Simulation summary

At the DFT-r2SCAN level, SnSi3Ge4 [Pmm2] (-4.5% biaxial strain in the (001) plane) shows an a-axis lattice constant of 3.834 Å, a cell parameter along the b axis of 7.683 Å, a unit cell dimension c of 5.868 Å, a theoretical density of 4.740 g/cc, a mean nearest-neighbour distance of 2.382 Å and a d_min(Sn–first shell) of 2.557 Å. At the DFT-PBE level, Ni7Co2Fe3 [Pmmm, #47] (under biaxial strain of -3% in the (001) plane) shows an a-axis lattice constant of 3.406 Å, a cell parameter along the b axis of 3.487 Å, a unit cell dimension c of 10.89 Å, a theoretical density of 8.942 g/cc, a mean nearest-neighbour distance of 2.437 Å and a d_min(Fe–first shell) of 2.437 Å. According to DFT-PBEsol, NaCoCl3 [Cmcm] has an a-axis lattice constant of 3.556 Å, a cell parameter along the b axis of 12.03 Å, a unit cell dimension c of 8.942 Å, a theoretical density of 3.269 g/cc, a mean nearest-neighbour distance of 2.477 Å and a d_min(Na–first shell) of 2.786 Å. Experimentally, NiY (Pnma) has a = 7.12 Å (single crystal, single-crystal rotation and Weissenberg X-ray photographs, on the paper's own axes). According to DFT-PBEsol, FeB-type NiY has an a-axis lattice constant of 7.039 Å, a cell parameter along the b axis of 4.068 Å, a unit cell dimension c of 5.397 Å, a theoretical density of 6.344 g/cc, a mean nearest-neighbour distance of 2.658 Å and a d_min(Ni–first shell) of 2.480 Å. At the PBE+D3(BJ) level, 3R-MoSSe (under biaxial strain of +1% in the (0001) plane) shows an a-axis lattice constant of 3.249 Å, a unit cell dimension c of 18.36 Å, a theoretical density of 6.144 g/cc, a mean nearest-neighbour distance of 2.451 Å, a d_min(Mo–first shell) of 2.412 Å and a maximum first-shell bond length around molybdenum of 2.530 Å. According to DFT-PBE, Ga2Pt2Y [I4/mmm, #139] (under biaxial strain of -4.5% in the (110) plane) has an a-axis lattice constant of 4.293 Å, a unit cell dimension c of 10.28 Å, a theoretical density of 10.96 g/cc, a mean nearest-neighbour distance of 2.626 Å, a d_min(Y–first shell) of 3.069 Å and a maximum first-shell bond length around yttrium of 3.490 Å. According to DFT-PBE, SnTiBa2O6 [P4/mmm, #123] (under biaxial strain of -2% in the (001) plane) has an a-axis lattice constant of 5.687 Å, a unit cell dimension c of 4.187 Å, a theoretical density of 6.587 g/cc, a mean nearest-neighbour distance of 2.172 Å, a d_min(Ba–first shell) of 2.844 Å and a maximum first-shell bond length around barium of 2.903 Å. At the DFT-PBE level, PtMgAs2 [R3m, #160] shows an a-axis lattice constant of 4.191 Å, a unit cell dimension c of 19.39 Å, a theoretical density of 6.237 g/cc and a mean nearest-neighbour distance of 2.448 Å. At the DFT-PBE level, Si2GeO6 [C222, #21] (under biaxial strain of +1% in the (001) plane) shows an a-axis lattice constant of 5.219 Å, a cell parameter along the b axis of 9.194 Å, a unit cell dimension c of 5.628 Å, a theoretical density of 2.765 g/cc, a mean nearest-neighbour distance of 1.640 Å and a d_min(Si–first shell) of 1.624 Å. At the DFT-PBEsol level, CrY2N2O2 [P-6m2, #187] (pressure: 3 GPa) shows an a-axis lattice constant of 3.256 Å, a unit cell dimension c of 9.360 Å, a theoretical density of 5.602 g/cc, a mean nearest-neighbour distance of 2.081 Å and an Y-site bond length averaged over the 6 nearest neighbours of 2.320 Å. According to DFT-PBEsol, Hf3ZrO8 [I-42m] (-2% uniaxial strain along [001]) has an a-axis lattice constant of 5.047 Å, a unit cell dimension c of 10.08 Å, a theoretical density of 9.761 g/cc, a mean nearest-neighbour distance of 2.068 Å, a d_min(Hf–first shell) of 2.064 Å and a maximum first-shell bond length around hafnium of 2.068 Å. At the DFT-r2SCAN level, TiZrPb2O6 [Pmm2, #25] (pressure: 5 GPa) shows an a-axis lattice constant of 4.002 Å, a cell parameter along the b axis of 7.924 Å, a unit cell dimension c of 4.185 Å, a theoretical density of 8.126 g/cc, a mean nearest-neighbour distance of 2.035 Å and a d_min(Zr–first shell) of 1.965 Å.